r²SCAN+rVV10 predicts that a substitutional Sc impurity at the Ti site (Sc_{Ti}) in a sheet of Ti3SnS8 (1 in 9) has a vacuum work function of 6.7 eV.

rev-vdW-DF2 predicts that a sheet of Sb2Se3 (space group Pnma) (2 layers) has an ionization potential (IP) of 5.3 eV. In the lab, Sb2Se3 (orthorhombic, Pbnm setting, Pnma) shows an ionisation energy of 5.13 eV ((100) face, XPS valence band edge and secondary electron cut-off).